| Formula | Space group | Case | Functional | Remark | Result | measured |
|---|---|---|---|---|---|---|
| MgCrF$_6$ | R$\bar{3}$, No. 148 | - | PBEsol | - | lattice parameter a 5.105 angstrom; unit-cell parameter c 13.17 angstrom; theoretical density 3.188 g cm⁻³; average nearest-neighbor distance ⟨d$_{NN}$⟩ 1.844 angstrom | a = 5.091 Å (LiSbF6 type) |
| ZrSi2-type hafnium digermanide | - | - | r²SCAN | - | lattice parameter a 3.781 angstrom; lattice parameter b 15.02 angstrom; unit-cell parameter c 3.743 angstrom; theoretical density 10.11 g cm⁻³; average nearest-neighbor distance ⟨d$_{NN}$⟩ 2.665 angstrom; shortest Hf–X distance (X any atom) 2.754 angstrom | a = 3.815, b = 15.004, c = 3.78 Å (diffraction, on the paper's own axes) |
| YAgSn | P6$_3$mc, No. 186 | +2.4% biaxial strain in the (0001) plane | r²SCAN | - | lattice parameter a 4.819 angstrom; unit-cell parameter c 7.338 angstrom; theoretical density 7.100 g cm⁻³; average nearest-neighbor distance ⟨d$_{NN}$⟩ 2.943 angstrom; shortest Y–neighbor distance in the first coordination shell 3.090 angstrom; longest Y–neighbour distance in the first coordination sphere 3.669 angstrom | unstrained YAgSn (P63mc): a = 4.683, c = 7.372 Å (polycrystal, X-ray diffraction) |
| Cu$_2$In$_2$S$_3$Te | C2, No. 5 | at 1 GPa | HSE06 | - | lattice parameter a 12.79 angstrom; lattice parameter b 5.700 angstrom; unit-cell parameter c 5.682 angstrom; theoretical density 5.202 g cm⁻³; average nearest-neighbor distance ⟨d$_{NN}$⟩ 2.400 angstrom; shortest In–neighbor distance in the first coordination shell 2.478 angstrom | - |
| TiNiCo6 | I4/mmm | - | PBEsol | - | lattice parameter a 4.959 angstrom; unit-cell parameter c 7.016 angstrom; theoretical density 8.858 g cm⁻³; average nearest-neighbor distance ⟨d$_{NN}$⟩ 2.479 angstrom | - |
| Ti5Al11 | P4mm | +3.6% uniaxial strain along [110] | r²SCAN | - | lattice parameter a 3.968 angstrom; unit-cell parameter c 16.27 angstrom; theoretical density 3.477 g cm⁻³; average nearest-neighbor distance ⟨d$_{NN}$⟩ 2.749 angstrom; shortest Ti–neighbor distance in the first coordination shell 2.739 angstrom; longest Ti–neighbour distance in the first coordination sphere 2.937 angstrom | - |
| In$_3$Al$_2$P$_3$As$_2$ | R3m, No. 160 | - | r²SCAN | - | lattice parameter a 4.106 angstrom; unit-cell parameter c 50.46 angstrom; theoretical density 4.335 g cm⁻³; average nearest-neighbor distance ⟨d$_{NN}$⟩ 2.483 angstrom | - |
| Sn$_5$STe$_4$ | R3m, No. 160 | +3% biaxial strain in the (11-20) plane | PBEsol | - | lattice parameter a 4.457 angstrom; unit-cell parameter c 54.75 angstrom; theoretical density 6.157 g cm⁻³; average nearest-neighbor distance ⟨d$_{NN}$⟩ 2.976 angstrom; shortest Sn–neighbor distance in the first coordination shell 2.753 angstrom; longest Sn–neighbour distance in the first coordination sphere 3.443 angstrom | - |
| UIr | P2$_1$/c, No. 14 | +3% uniaxial strain along [010] | PBEsol | - | lattice parameter a 5.532 angstrom; lattice parameter b 10.55 angstrom; unit-cell parameter c 5.478 angstrom; theoretical density 18.10 g cm⁻³; average nearest-neighbor distance ⟨d$_{NN}$⟩ 2.751 angstrom; shortest U–neighbor distance in the first coordination shell 2.741 angstrom | UIr (P21/c): b = 10.59 Å (on the paper's own axes) |
| hexagonal Sb2Te | P-3m1 | +1.5% uniaxial strain along [11-20] | r2SCAN+D3(BJ) | - | lattice parameter a 4.307 angstrom; unit-cell parameter c 17.65 angstrom; theoretical density 6.457 g cm⁻³; average nearest-neighbor distance ⟨d$_{NN}$⟩ 2.975 angstrom; shortest Te–neighbor distance in the first coordination shell 2.996 angstrom; longest Te–neighbour distance in the first coordination sphere 3.170 angstrom | unstrained Sb2Te (P-3m1): a = 4.272, c = 17.633 Å |
| Mn$_4$Fe$_8$CoNi | C2, No. 5 | - | PBEsol | doubtful | lattice parameter a 4.238 angstrom; lattice parameter b 17.09 angstrom; unit-cell parameter c 4.237 angstrom; theoretical density 9.044 g cm⁻³; average nearest-neighbor distance ⟨d$_{NN}$⟩ 2.421 angstrom; cell angle beta (conventional cell) 110.2 degrees | - |
| Ge$_3$Bi$_2$Se$_6$ | R3m, No. 160 | - | r2SCAN+rVV10 | - | lattice parameter a 3.971 angstrom; unit-cell parameter c 62.00 angstrom; theoretical density 6.527 g cm⁻³; average nearest-neighbor distance ⟨d$_{NN}$⟩ 2.741 angstrom; shortest Se–neighbor distance in the first coordination shell 2.616 angstrom; longest Se–neighbour distance in the first coordination sphere 3.199 angstrom | - |
| NaCd2GaO4 | I-42m | - | PBEsol | - | lattice parameter a 5.189 angstrom; unit-cell parameter c 8.682 angstrom; theoretical density 5.420 g cm⁻³; average nearest-neighbor distance ⟨d$_{NN}$⟩ 2.002 angstrom | - |
| RbCrS2O8 | P-3 | - | HSE06 | - | lattice parameter a 4.827 angstrom; unit-cell parameter c 8.511 angstrom; theoretical density 3.187 g cm⁻³; average nearest-neighbor distance ⟨d$_{NN}$⟩ 1.631 angstrom; shortest S–neighbor distance in the first coordination shell 1.439 angstrom; longest S–neighbour distance in the first coordination sphere 1.472 angstrom | a = 4.785, c = 8.368 Å (298 K, neutron powder diffraction) |
| ZrTiCo2 | Fm-3m | - | r²SCAN | - | lattice parameter a 6.211 angstrom; theoretical density 7.123 g cm⁻³; average nearest-neighbor distance ⟨d$_{NN}$⟩ 2.689 angstrom | - |
| chalcopyrite cadmium germanium phosphide | - | +0.8% biaxial strain in the (110) plane | HSE06 | - | lattice parameter a 5.770 angstrom; unit-cell parameter c 10.92 angstrom; theoretical density 4.512 g cm⁻³; average nearest-neighbor distance ⟨d$_{NN}$⟩ 2.397 angstrom; shortest Ge–neighbor distance in the first coordination shell 2.339 angstrom; longest Ge–neighbour distance in the first coordination sphere 2.345 angstrom | unstrained CdGeP2 (I-42d): a = 5.741, c = 10.775 Å; unstrained CdGeP2 (chalcopyrite, I-42d): density 4.48 g/cm³ |
| F (fluorine) | I$\bar{4}$3m, No. 217 | - | HSE06+D3 | - | lattice parameter a 7.157 angstrom; theoretical density 1.377 g cm⁻³; average nearest-neighbor distance ⟨d$_{NN}$⟩ 1.388 angstrom | F2 (solid): density 1.9 g/cm³ |
| Cu$_4$Cd$_3$SnBi$_4$ | P$\bar{4}$3m, No. 215 | - | r²SCAN | - | lattice parameter a 6.513 angstrom; theoretical density 9.291 g cm⁻³; average nearest-neighbor distance ⟨d$_{NN}$⟩ 2.812 angstrom | - |
| Co4Pd3Ni3 | P3m1 | +2% uniaxial strain along [11-20] | PBEsol | - | lattice parameter a 2.581 angstrom; unit-cell parameter c 20.46 angstrom; theoretical density 10.15 g cm⁻³; average nearest-neighbor distance ⟨d$_{NN}$⟩ 2.466 angstrom; shortest Co–neighbor distance in the first coordination shell 2.399 angstrom; longest Co–neighbour distance in the first coordination sphere 2.633 angstrom | - |
| BaSr$_3$O$_8$ | Fmmm, No. 69 | - | HSE06 | - | lattice parameter a 8.541 angstrom; lattice parameter b 8.976 angstrom; unit-cell parameter c 10.00 angstrom; theoretical density 4.575 g cm⁻³; average nearest-neighbor distance ⟨d$_{NN}$⟩ 1.849 angstrom; shortest Sr–neighbor distance in the first coordination shell 2.510 angstrom | - |
| In$_6$S$_7$ (hexaindium heptasulfide) | P2$_1$/m, No. 11 | -0.75% biaxial strain in the (001) plane | r²SCAN | - | lattice parameter a 9.100 angstrom; lattice parameter b 3.880 angstrom; unit-cell parameter c 17.49 angstrom; theoretical density 5.017 g cm⁻³; average nearest-neighbor distance ⟨d$_{NN}$⟩ 2.607 angstrom; shortest In–neighbor distance in the first coordination shell 2.538 angstrom | In6S7 (P21/m): a = 9.088 Å (on the paper's own axes) |
| Heusler MnCo$_2$Sn | - | +1.5% biaxial strain in the (111) plane | PBEsol | - | lattice parameter a 5.943 angstrom; theoretical density 9.228 g cm⁻³; average nearest-neighbor distance ⟨d$_{NN}$⟩ 2.527 angstrom; shortest Co–neighbor distance in the first coordination shell 2.522 angstrom; longest Co–neighbour distance in the first coordination sphere 2.590 angstrom; lattice strain Δd/d$_0$ of the (111) planes -0.864 % | unstrained MnCo2Sn (L2_1 (Heusler), Fm-3m): a = 5.989 Å |
| C$_6$H$_{11}$AuCl$_2$S$_3$ | P2$_1$2$_1$2$_1$, No. 19 | +1% uniaxial strain along [001] | HSE06+D3 | - | lattice parameter a 8.366 angstrom; lattice parameter b 9.170 angstrom; unit-cell parameter c 15.21 angstrom; theoretical density 2.545 g cm⁻³; average nearest-neighbor distance ⟨d$_{NN}$⟩ 1.336 angstrom; shortest H–neighbor distance in the first coordination shell 1.089 angstrom | C6H11AuCl2S3 (P212121): a = 8.44, b = 9.092, c = 14.985 Å (173 K, diffraction, on the paper's own axes) |
| Co$_3$Cu$_3$Al$_2$ | Amm2, No. 38 | - | PBEsol | - | lattice parameter a 4.094 angstrom; lattice parameter b 5.037 angstrom; unit-cell parameter c 8.782 angstrom; theoretical density 7.727 g cm⁻³; average nearest-neighbor distance ⟨d$_{NN}$⟩ 2.490 angstrom; shortest Al–neighbor distance in the first coordination shell 2.501 angstrom | - |
| K$_4$Ag$_3$AuZr$_2$S$_8$ | C2, No. 5 | - | PBEsol | - | lattice parameter a 11.82 angstrom; lattice parameter b 11.88 angstrom; unit-cell parameter c 7.118 angstrom; theoretical density 4.070 g cm⁻³; average nearest-neighbor distance ⟨d$_{NN}$⟩ 2.659 angstrom; cell angle beta (conventional cell) 114.4 degrees | - |
| γ-Cu$_3$Sn | - | - | r²SCAN | - | lattice parameter a 6.088 angstrom; theoretical density 9.105 g cm⁻³; average nearest-neighbor distance ⟨d$_{NN}$⟩ 2.636 angstrom | a = 6.117 Å (D0_3); Cu3Sn (orthorhombic Cu3Ti type, Pmmn): density 8.9 g/cm³ |
| VTi$_2$Si$_2$C$_5$ | P3m1, No. 156 | -1.5% biaxial strain in the (11-20) plane | PBEsol | - | lattice parameter a 3.155 angstrom; unit-cell parameter c 12.94 angstrom; theoretical density 3.859 g cm⁻³; average nearest-neighbor distance ⟨d$_{NN}$⟩ 1.910 angstrom; shortest V–neighbor distance in the first coordination shell 1.921 angstrom; longest V–neighbour distance in the first coordination sphere 1.933 angstrom | - |
| NiAg$_2$Cu$_2$Ir$_2$ | P1, No. 1 | Cm order with 82% unlike pairs | r²SCAN | - | lattice parameter a 3.923 angstrom; lattice parameter b 4.579 angstrom; unit-cell parameter c 6.076 angstrom; theoretical density 13.54 g cm⁻³; average nearest-neighbor distance ⟨d$_{NN}$⟩ 2.593 angstrom | - |
| HfZrO4 | I41/a | -0.5% biaxial strain in the (001) plane | PBEsol | - | lattice parameter a 5.023 angstrom; unit-cell parameter c 10.33 angstrom; theoretical density 8.505 g cm⁻³; average nearest-neighbor distance ⟨d$_{NN}$⟩ 2.055 angstrom; shortest Hf–neighbor distance in the first coordination shell 2.052 angstrom; longest Hf–neighbour distance in the first coordination sphere 2.052 angstrom | - |
| AlH$_3$ (aluminum hydride) | R$\bar{3}$c, No. 167 | at 5 GPa | PBEsol | - | lattice parameter a 4.156 angstrom; unit-cell parameter c 11.54 angstrom; theoretical density 1.733 g cm⁻³; average nearest-neighbor distance ⟨d$_{NN}$⟩ 1.705 angstrom; shortest H–neighbor distance in the first coordination shell 1.705 angstrom; longest H–neighbour distance in the first coordination sphere 1.705 angstrom | AlH3 (α, R-3c) at ambient pressure: a = 4.449, c = 11.804 Å, density 1.477 g/cm³ |
| La$_2$Pd$_3$CuAl$_4$ | P$\bar{4}$m2, No. 115 | - | r²SCAN | - | lattice parameter a 4.411 angstrom; unit-cell parameter c 10.03 angstrom; theoretical density 6.541 g cm⁻³; average nearest-neighbor distance ⟨d$_{NN}$⟩ 2.676 angstrom | - |
| TaPd$_7$ | I4/mmm, No. 139 | +3% biaxial strain in the (110) plane | r²SCAN | - | lattice parameter a 3.975 angstrom; unit-cell parameter c 15.96 angstrom; theoretical density 12.21 g cm⁻³; average nearest-neighbor distance ⟨d$_{NN}$⟩ 2.739 angstrom; shortest Pd–neighbor distance in the first coordination shell 2.738 angstrom; longest Pd–neighbour distance in the first coordination sphere 2.908 angstrom | - |